AlBSb2 (space group R3m), +0.75% biaxial strain in the (0001) plane; PBEsol; V/N 24 Å3/atom
rhombohedral Hg3Zn2Se2Te3 (space group R3m), uniaxial strain ε = -1.2% along [11-20]; PET-OMAD-S (machine-learned potential); V/N 29 Å3/atom
Cd2SbBr (space group P3m1), at 2 GPa; LDA; V/N 27 Å3/atom
rhombohedral Mg6P3As (space group R-3m); PBEsol; V/N 22 Å3/atom
monoclinic GeSi3O8 (space group C2/m), 4 GPa; rigid-ion Morse (force field); V/N 8 Å3/atom
tetragonal SrSnZr2O6 (space group P4/mmm); PBE; V/N 15 Å3/atom
trigonal CdZn2S2Se (space group P3m1), (0001) biaxial strain, ε = +2.4%; Stillinger-Weber (force field); V/N 23 Å3/atom
simple cubic bismuth (space group Pm-3m); SCAN; V/N 34 Å3/atom [observed: Bi (R-3m): volume 34.99 Å³/atom (4 K, diffraction)]
monoclinic Sc3InN4 (space group C2/m), (001) biaxial strain, ε = +1%; PBEsol; V/N 12 Å3/atom
orthorhombic GeSnO4 (space group Cmmm), uniaxial strain ε = -1.5% along [010]; SevenNet-l3i5 (machine-learned potential); V/N 11 Å3/atom
orthorhombic Cs2MnFeS4 (space group Imm2), (001) biaxial strain, ε = -1%; PBE (remark: not the ground state); V/N 29 Å3/atom
hexagonal PbZnSe2 (space group P-6m2); rev-vdW-DF2; V/N 31 Å3/atom
rhombohedral MgInAlO4 (space group R3m), 1.5 GPa; r2SCAN; V/N 11 Å3/atom
AgCuCoSn (space group F-43m); PBEsol; V/N 15 Å3/atom
InAlN2 (space group R3m), at 8 GPa; PBEsol; V/N 12 Å3/atom
Fe9CoPd2 (space group P4/mmm), +0.75% biaxial strain in the (001) plane; PBEsol; V/N 12 Å3/atom